GGA-PBEsol gives a neutral oxygen vacancy in CaGd2O4 in Fd-3m (supercell size: 28 atoms) an average outward breathing displacement of the defect's nearest neighbours of 0.075 Å and a maximum change in position of a host atom of 0.124 Å.
WC predicts that CdZn2STe2 in Imm2 has a calculated widest gap in the density of states around EF of 0.745 eV and a calculated energy gap between occupied and unoccupied states of 0.745 eV.
r2SCAN meta-GGA gives the (110) surface of CuBO2 in I-42d (9.1 Å film) an EA of 3.42 eV.
HSE06 hybrid DFT gives the (110) surface of CaBiO2I in Cmcm (20.9 Å thick film) a surface energy per unit area of 0.56 J/m2.
HSE12s predicts that the (100) surface of BaAg2SiS2Te2 in C2 (17.8 Å thick film) (remark: doubtful: the cells may differ in a second way, such as a distortion that only some of them made, so their differences needn't come from the stated change) has an ionisation energy of 5.74 eV.
r2SCAN meta-GGA predicts that the (110) surface of Rb2Co2NiS4 in Fmmm (4.9 Å film) has an average nearest-neighbor distance of 2.391 Å, a film thickness measured between the outermost atomic centers of 5.133 Å and a minimum atomic pair distance r_min of 2.115 Å.
GGA-PBEsol gives potarite (PdHg) in P4/mmm an atomic volume of 17.1 Å^3/atom. As measured, PdHg (P4/mmm) has a volume of 16.91 Å³/atom (diffraction).
BEEF-vdW predicts that the (100) surface of LaRuNiAs2 in P4/nmm (4.2 Å thick film) (remark: doubtful: it includes the strain energy of another functional's geometry) has a surface energy per unit area of 1.15 J/m2.
r2SCAN meta-GGA predicts that the (100) surface of Cs2MgCl4 in I4/mmm (10.1 Å thick film) has a surface energy per unit area of 0.21 J/m2.
r2SCAN meta-GGA gives TlIn2N3O6 in C2 a Tl–neighbour distance averaged over the 10 closest atoms of 3.038 Å and an In–neighbour distance averaged over the 10 closest atoms of 3.031 Å.
r2SCAN+SOC gives the (100) surface of LaAuZn2Ge in I4mm (8.5 Å thick film) a vacuum work function of 3.55 eV.
HSE06 hybrid DFT gives Cd4SiGe3P4As4 in P1 a heat of formation of -0.17 eV atom⁻¹.
GGA-PBEsol predicts that the (001) surface of NpS2 in P4/nmm (14.9 Å thick film) has a N(E) within ~0.2 eV of EF of 1.906 states/eV per atom, a spin polarization around the Fermi energy of 85.42 % and a largest local magnetic moment (spin contribution) of 3.549 Bohr magnetons.
r2SCAN meta-GGA gives a 2D sheet of NbSe2I2 an EA of 4.10 eV.
GGA-PBEsol gives BaIr2Ga5 in C2/m a N(E) within ~0.4 eV of EF of 0.450 states/eV per atom.
HSE06 hybrid DFT predicts that K3H2Cl in P-3m1 has a bulk modulus K of 14 GPa.
rev-vdW-DF2 predicts that Fe2P-type Pd2Ge has a N(E) within ~0.4 eV of EF of 0.258 states/eV per atom.
rVV10 gives ZrTaSe2Te2 in C2/m a N(E) within ~0.4 eV of EF of 0.433 states/eV per atom.
HSE06 hybrid DFT predicts that the (100) surface of La2Pd2In in P4/mbm (7.8 Å thick film) has a calculated band gap of 0.00 eV.
HSE06 hybrid DFT gives the (100) surface of Fr2PoCl4Br2 in I4/mmm (7.7 Å thick film) an ionisation energy of 7.41 eV.
GGA-PBEsol predicts that the (100) surface of Sr2In2O5 in C2/m (14.4 Å thick film) has an EA of 2.71 eV.
GGA-PBEsol predicts that the (11-20) surface of Zn3S2Se in P3m1 (5.8 Å film) has an ionisation energy of 5.87 eV.
MACE-MPA-0 (machine-learned potential) predicts that Sc4TaP3N2 in Imm2 (remark: doubtful: the cell and its end members may not have kept one structure) has an enthalpy of mixing ΔH_mix from the Immm end members Sc4TaN5 and Sc4TaP5 of 247.1 meV per atom.
MS-PBEl predicts that VTaCSe2 in P3m1 has a N(E) within ~0.2 eV of EF of 0.216 states/eV per atom.